Simulation summary

compound & symmetry & system & theory & result & measured \\
\hline
TaHf2N3 & C2/m, #12 & - & r2SCAN & cell parameter a 5.472 Å; b lattice parameter 9.550 Å; lattice parameter c 3.167 Å; mass per unit volume 14.26 g/cm^3; mean nearest-neighbour (NN) spacing 2.223 Å; average bond length from Hf to its 6 closest atoms 2.234 Å & - \\
PbNa2GeSe4 & Cm, #8 & biaxial ε∥ = +2.25%, (010) plane & HSE06 & cell parameter a 7.775 Å; b lattice parameter 10.04 Å; lattice parameter c 6.404 Å; mass per unit volume 5.130 g/cm^3; mean nearest-neighbour (NN) spacing 2.580 Å; shortest bond length from Ge to its first coordination sphere 2.358 Å & - \\
NbRbCl6 & R-3, #148 & pressurized to 8 GPa & r2SCAN & cell parameter a 8.677 Å; lattice parameter c 8.036 Å; mass per unit volume 3.718 g/cm^3; mean nearest-neighbour (NN) spacing 2.449 Å; average nearest-neighbor distance at the 12-coordinate Rb site 3.265 Å & - \\
CuPS3 & P42/mnm, #136 & +1.2% [001] uniaxial strain & r2SCAN & cell parameter a 5.285 Å; lattice parameter c 15.08 Å; mass per unit volume 3.008 g/cm^3; mean nearest-neighbour (NN) spacing 2.096 Å; shortest bond length from S to its first coordination sphere 2.023 Å; d_max from S to its first coordination shell 2.287 Å & unstrained CuPS3 (P42/mnm): a = 5.256, c = 15.066 Å (X-ray diffraction) \\